Calculated properties

When cubic perovskite KNbO3 is calculated with PBEsol, the formation enthalpy is -2.64 eV/atom. Measurements on KNbO3 (orthorhombic perovskite, Amm2) find a formation enthalpy of -1336 kJ/mol (powder, 298 K, oxide melt solution calorimetry with thermochemical cycle). We ran MACE-MPA-0 (machine-learned potential) on trigonal Ag-Cu-In compound AgCu6In5 (P3m1, #156) and found that its formation enthalpy is 0.19 eV/atom.